Calculated properties

## InAlNSb (P3m1, No. 156), +1% uniaxial strain along [0001]
PET-OMat-S (machine-learned potential) results
lowest optical phonon at the zone centre (negative if imaginary): 57.78 cm⁻¹

## NaLi2F3 (P21/m)
PBE+D4 results
remark: doubtful
hole mass (harmonic mean over directions): 3.268 m_e

## Ga5BAs6 (P3m1, No. 156)
PBEsol results
volume: 21.5 Å³/atom

## Cs2GeI6 (Fm-3m, No. 225)
MACE-MPA-0+D3(BJ) (machine-learned potential) results
longitudinal speed of sound in a polycrystal: 1.864 km/s
transverse speed of sound in a polycrystal: 0.867 km/s
elastic Debye temperature: 83.93 K

## L10 NiFe (P4/mmm), +1% biaxial strain in the (001) plane
PBE results
lattice constant a: 2.540 Å
lattice constant c: 3.541 Å
density: 8.328 g/cm³
mean distance to the nearest neighbour: 2.522 Å
shortest distance from Ni to its first shell of neighbours: 2.522 Å
longest distance from Ni to its first shell of neighbours: 2.540 Å
experimental value: unstrained NiFe (tetrataenite, P4/mmm): a = 2.533, c = 3.582 Å (X-ray diffraction), density 8.275 g/cm³ (calculated from cell)

## InGa2Al3P6 (Pm, No. 6)
r²SCAN results
formation energy: -0.60 eV/atom

## FeCoNi (P2/m, No. 10), -0.8% uniaxial strain along [001]
MACE-MPA-0 (machine-learned potential) results
energy relative to the unstrained cell: 0.657 meV/atom
uniaxial stress, positive in tension: -2.319 GPa

## PbAu2Se4 (I41/a, No. 88)
MACE-MPA-0 (machine-learned potential) results
remark: without LO-TO splitting
highest zone-center phonon frequency: 202 cm-1

## Li2CuClBr2 (P3m1, No. 156)
LDA results
theoretical band gap: 2.07 eV

## wurtzite cadmium sulfide (P63mc, No. 186), -1.5% biaxial strain in the (0001) plane
Stillinger-Weber (force field) results
volume: 24.3 Å³/atom
experimental value: unstrained CdS (P63mc): volume 25.12 Å³/atom (diffraction)

## Cd3CS (Pmmm)
PBE results
formation energy: 0.47 eV/atom

## CrTiCN (R3m, No. 160), -1% biaxial strain in the (0001) plane
PBEsol results
remark: doubtful
largest spin moment on one atom: 1.234 μB

## ordered Ba0.5Sr0.5TiO3 (Pm, No. 6)
PBEsol results
lattice constant a: 3.962 Å
lattice constant b: 3.930 Å
lattice constant c: 7.912 Å
density: 5.616 g/cm³
mean distance to the nearest neighbour: 2.064 Å
β of the conventional cell: 90.14 °

## GeZrO4 (P-4m2, No. 115)
HSE06@PBE results
theoretical band gap: 2.33 eV

## GaB3SbAs3 (Ima2, No. 46)
HSE06 results
theoretical band gap: 1.00 eV

## In2AlP2As (Imm2, No. 44)
PBEsol results
hole mass (harmonic mean over directions): 0.172 m_e